First-principles data

Crystal	Space group	System	Method	Remark	Result	expt.
boron monoarsenide (BAs)	Fmm2, no. 42	-	rev-vdW-DF2	doubtful	lattice constant b 7.653 Å	-
GaAgSSe	Pm, no. 6	-0.75% biaxial strain parallel to (010)	PBE+D3(BJ)	-	lattice constant b 3.812 Å; cell parameter along the c axis 10.33 Å; density 6.383 g/cm³; average distance from each atom to its closest neighbor 2.528 Å; shortest Ag–X distance (X in the first shell) 2.506 Å; ε⊥ (normal to the (010) plane) 0.696 %	-
ScNbVMo	Pm	+2.25% uniaxial strain along [100]	DFT-PBE	doubtful	lattice constant b 4.378 Å; cell parameter along the c axis 5.519 Å; maximum distance from Sc to its first-shell neighbors 3.545 Å	-
C49 zirconium disilicide	-	-	DFT-PBE	doubtful	lattice constant b 14.79 Å	a = 3.697, b = 14.74, c = 3.666 Å (powder, Debye-Scherrer X-ray diffraction, on the paper's own axes)
Ag7LiO4	C2/m, no. 12	-	DFT-PBEsol	doubtful	lattice constant b 6.795 Å	-
AuNaCl2	Amm2, no. 38	at 3 GPa	DFT-PBEsol	-	lattice constant b 3.510 Å; cell parameter along the c axis 11.09 Å; density 6.237 g/cm³; average distance from each atom to its closest neighbor 2.636 Å; shortest Na–X distance (X in the first shell) 2.666 Å; (V − V0)/V0 -9.763 %	-
AgInCu	Imm2	-	DFT-PBEsol	doubtful	lattice constant b 3.296 Å; cell parameter along the c axis 9.221 Å	-
GeMoP2F4	Amm2, no. 38	-	PBE+D3(BJ)	doubtful	lattice constant b 8.729 Å; cell parameter along the c axis 6.683 Å	-
TiWO5	Amm2	-1.5% biaxial strain in the (010) plane	DFT (LDA)	doubtful: the cells may differ in a second way, such as a distortion that only some of them made, so their differences needn't come from the stated change	lattice constant b 3.843 Å; density 5.912 g/cm³; average distance from each atom to its closest neighbor 1.853 Å; shortest O–X distance (X in the first shell) 1.819 Å; maximum distance from O to its first-shell neighbors 2.047 Å; ε⊥ (normal to the (010) plane) 1.681 %	-
Zn4Cu2AuPt	Pmmm, no. 47	-	DFT-PBEsol	-	lattice constant b 5.543 Å; cell parameter along the c axis 5.575 Å; density 11.92 g/cm³; average distance from each atom to its closest neighbor 2.607 Å	-
ferruccite (sodium borofluoride)	-	+2% biaxial strain parallel to (001)	DFT-PBE	doubtful	lattice constant b 6.440 Å	NaBF4 (Cmcm): a = 6.842, b = 6.272, c = 6.795 Å (293 K, synchrotron powder XRD, on the paper's own axes)
barium dioxide (BaO2)	Cmcm, no. 63	-	DFT-PBEsol	doubtful	lattice constant b 7.967 Å	-
lithium formate monohydrate (LiCH3O3)	-	at 4 GPa	r2SCAN+D3(BJ)	-	lattice constant b 5.678 Å; cell parameter along the c axis 4.671 Å; density 1.805 g/cm³; average distance from each atom to its closest neighbor 1.191 Å; shortest O–X distance (X in the first shell) 0.985 Å; maximum distance from O to its first-shell neighbors 1.258 Å	LiCH3O3 (Pna21): a = 9.974, b = 6.41, c = 4.833 Å (single crystal, 110 K, high-resolution single-crystal X-ray diffraction, on the paper's own axes)
CuH2AsO4	Pna21, no. 33	-	DFT-PBE	doubtful	lattice constant b 8.188 Å	-
α-BiB3O6	C2	-	DFT-PBE	doubtful	lattice constant b 5.578 Å	a = 7.116, b = 4.993, c = 6.508 Å (monoclinic, crystal structure from earlier work, on the paper's own axes)
germanium(II) sulfide (GeS)	-	atomically thin sheet, +0.8% in-plane uniaxial strain perpendicular to the shortest lattice vector	DFT-PBEsol	doubtful	lattice constant b 4.041 Å	-
Bi2TlRbO4	C2, no. 5	+1% axial strain in the [100] direction	DFT-PBE	doubtful	lattice constant b 10.02 Å; cell parameter along the c axis 5.916 Å; maximum distance from O to its first-shell neighbors 2.311 Å	-
PbCdO2	Pmma	-	PBE+D3(BJ)	-	lattice constant b 4.918 Å; density 9.290 g/cm³; average distance from each atom to its closest neighbor 2.343 Å	-
SnGe3Se4	Pm, no. 6	+2% axial strain in the [100] direction	rev-vdW-DF2	-	lattice constant b 3.926 Å; cell parameter along the c axis 11.14 Å; density 5.475 g/cm³; maximum distance from Sn to its first-shell neighbors 2.808 Å; average transverse strain -0.586 %	-
TlAuH4	Cmmm, no. 65	-	rev-vdW-DF2	doubtful	lattice constant b 7.196 Å	-
Au3Cu3Sb2	Pmm2	-	DFT (LDA)	doubtful	lattice constant b 5.545 Å	-
In2SeS	Pmn21, no. 31	-	DFT-PBE	doubtful	lattice constant b 4.918 Å	-
MoWO6	P21, no. 4	+2.25% axial strain in the [100] direction	DFT-r2SCAN	doubtful: the cells may differ in a second way, such as a distortion that only some of them made, so their differences needn't come from the stated change	lattice constant b 7.528 Å; cell parameter along the c axis 7.330 Å; average transverse strain -0.746 %	-
Ti2GaTlS6	Pmm2, no. 25	-	DFT-PBEsol	doubtful	lattice constant b 9.428 Å; cell parameter along the c axis 5.033 Å; average distance from each atom to its closest neighbor 2.330 Å; shortest Ti–X distance (X in the first shell) 2.129 Å; maximum distance from Ti to its first-shell neighbors 2.577 Å	-